Calculated properties

Fe4P (space group Pm-3m); GGA-PBEsol; magnetization M: 1.6 μB/atom
Ag1 Br3 Cu2 (space group Cmcm); r2SCAN meta-GGA; mass per unit volume: 5.113 g/cm^3; mean nearest-neighbor separation: 2.554 Å; unit-cell parameter b: 13.09 Å; lattice parameter c: 4.873 Å; average nearest-neighbor distance at the 8-coordinate Ag site: 3.021 Å
Ti2CSi (space group R-3m); GGA-PBE; electronic density of states near the Fermi level (within about 0.2 eV): 0.462 states/eV per atom; average electron speed at the Fermi level: 4.086 10⁵ m/s
Ba1 O2 Sn1 (space group P4mm); rVV10 (remark: doubtful); atomic volume: 19 Å^3/atom
In3 S1 Se2, 2D form, +1.5% biaxial strain in its plane; HSE06@PBE (remark: doubtful); VBM depth below vacuum: 6.5 eV
NiSi (space group Pmmn), -4.5% uniaxial strain along [001], other dimensions held; r2SCAN meta-GGA (remark: without LO-TO splitting); top zone-centre optical mode: 511 cm-1; vs experiment: NiSi (Pnma): highest zone-centre phonon = 398 cm⁻¹ (film, Raman scattering at room temperature)
coloradoite (HgTe); CHGNet 0.3.0 (machine-learned potential) (remark: without LO-TO splitting); top zone-centre optical mode: 68 cm-1; vs experiment: HgTe (zinc blende, F-43m): highest zone-centre phonon = 116 cm⁻¹ (film, 1.5 K, resonant Raman scattering)
Co3 Rh1 (space group P-6m2), +2.4% uniaxial strain along [0001]; PET-OMat-S (machine-learned potential); atomic volume: 12 Å^3/atom
ordered Ba₀.₅Sr₀.₅ZrO₃ (space group P4/mmm); DFT-LDA (remark: doubtful: it includes the strain energy of another functional's geometry); energy difference ΔE with respect to the Fm-3m phase: -3.51 meV/atom
AgAuF4 (space group I4/mcm), -1% biaxial strain in the (001) plane; PET-OMat-S+D3(BJ) (machine-learned potential); energy relative to the unstrained structure: 0.506 meV/atom; mean in-plane stress (negative in compression): -0.549 GPa
Mg1 S2 Sr1 (space group R-3m), +1% uniaxial strain along [11-20]; HSE06@PBE; theoretical bandgap energy: 3.7 eV
K2 Se4 Zn1 Zr1 (space group F-43m); HSE06@PBE; theoretical minimum direct band gap: 2.018 eV